## B1 PbSe
r²SCAN+rVV10 results
theoretical electronic band gap: 0.6 eV
experiment: band gap 0.27 eV (approximate)

## body-centered cubic Sn
PBEsol results
V/N: 26 A^3/atom
experiment: Sn (I41/amd): volume 27.06 Å³/atom (298 K, diffraction)